Simulation summary

Bi3TeSe2 (P-3m1), P_Se (site 2 of 2), 25% P doping
functional: PBE+D3(BJ)
unit-cell parameter a: 4.181 Å
lattice parameter c: 23.31 Å
mean distance between the dopant and its 3 nearest neighbours: 2.760 Å
relative change in volume per atom: -3.333 %

Sn3ZnO4 (Amm2)
functional: PBE+D3(BJ)
lowest optical-branch frequency at the BZ center (negative for an imaginary mode): 64.64 1/cm
direction-averaged optical dielectric constant: 6.874
orientationally averaged refractive index in the long-wavelength limit: 2.622

BiIr2NbS8 (Pmn21), two-dimensional (2D) nanosheet, 2L
functional: PBE+D3(BJ)
cleavage energy Ecl: 0.46 J/m²

ilmenite cadmium titanium oxide (R-3)
functional: DFT (LDA)
volume: 11.3 Å^3/atom
measured: volume = 11.85 Å³/atom (diffraction)

GeBi2Te4 (R-3m), two-dimensional (2D) nanosheet, 2L
functional: rev-vdW-DF2
mean nearest-neighbor separation: 3.044 Å
distance between the outermost atomic planes: 24.94 Å
average interlayer distance d: 13.89 Å

1T-platinum diselenide (P-3m1)
functional: rev-vdW-DF2
unit-cell parameter a: 3.781 Å
lattice parameter c: 4.987 Å
mass per unit volume: 9.498 g/cm^3
mean nearest-neighbor separation: 2.536 Å
average interlayer distance d: 4.987 Å
measured: a = 3.724, c = 5.062 Å (trigonal, C6), density = 9.53 g/cm³

Ni2Al5 (C2/m), (1 0 0)-oriented surface, 8.9 Å thick
functional: DFT (PBEsol)
mean nearest-neighbor separation: 2.426 Å
z_max − z_min of the slab's atomic positions: 7.779 Å
shortest interatomic distance: 2.360 Å

Y4Ti3SnO14 (R-3m)
functional: MACE-MPA-0 (machine-learned potential)
volume: 12.3 Å^3/atom

MnFeCo (Fmm2), (100) surface, 6.8 Å film
functional: DFT (PBE)
density of states N(E) averaged over approximately EF ± 0.2 eV: 1.178 states/eV per atom
spin polarization P close to the Fermi level: -17.94 %
max. atomic spin moment ms: 4.183 μB

ramsdellite manganese dioxide
functional: DFT (PBE)
remark: not the ground state
total magnetic moment per atom: 1.00 Bohr magnetons per atom

In6PAs5 (Cm), neutral Va_In (site 5 of 6), 36-atom supercell, elemental reference states
functional: BLYP
remark: doubtful: it includes the strain energy of another functional's geometry
formation energy E_f: 2.36 eV

LaRu2Si2 (I4/mmm)
functional: DFT (PBEsol)
density of states N(E) averaged over approximately EF ± 0.2 eV: 0.445 states/eV per atom

Ga2Al3As4Sb (R3m)
functional: DFT (PBEsol)
enthalpy of formation: -0.32 eV per atom

Pb2CdS2Se (P-3m1), (10-10)-oriented surface, 7.1 Å thick
functional: DFT (LDA)
EA: 4.20 eV

WSTe (Cm), sheet, 1 layer
functional: PBE+D3(BJ)
calculated smallest valence-to-conduction band gap at the same k-point: 1.530 eV

ordered W0.5Mo0.5Se2, P_Se (next to 2 Mo and 1 W) in a sheet, 1-in-24 replacement
functional: DFT (PBEsol)
remark: doubtful
substitutional energy: 1.46 eV

NiAs-type nickel(II) telluride
functional: WC
volume: 18.2 Å^3/atom
measured: volume = 18.15 Å³/atom (diffraction)

InAu2Bi (P-6m2), Ag_In, 25% Ag doping
functional: DFT (PBE)
density of states N(E) averaged over approximately EF ± 0.4 eV: 0.359 states/eV per atom

ordered PtGe0.5Si0.5 (Pm), neutral Ge_Si (site 4 of 4), 32-atom supercell, elemental reference states
functional: PET-OMat-S (machine-learned potential)
formation energy E_f: 0.41 eV

beta-Sn (I41/amd), (101) surface, 11.3 Å film
functional: DFT (LDA)
density of states N(E) averaged over approximately EF ± 0.2 eV: 0.431 states/eV per atom

Fe2Ni3 (C2/m), (1 0 0)-oriented surface, 3.6 Å thick
functional: DFT (PBEsol)
surface energy per unit area: 2.61 J/m²

Zr3CN2 (I4/mmm), Cl_N, 1-in-10 replacement
functional: DFT (PBEsol)
substitutional energy: 3.28 eV

tin(IV) nitride (I41/amd), In_Sn (6-fold site), 1-in-12 replacement
functional: DFT (r2SCAN)
unit-cell parameter a: 6.410 Å
lattice parameter c: 9.054 Å
mean distance between the dopant and its 6 nearest neighbours: 2.243 Å
relative change in volume per atom: 0.550 %

In3Ga3Se4Te2 (Cm), two-dimensional (2D) nanosheet, 1L nanosheet
functional: PET-OMat-S+D3(BJ) (machine-learned potential)
enthalpy of formation: -0.37 eV per atom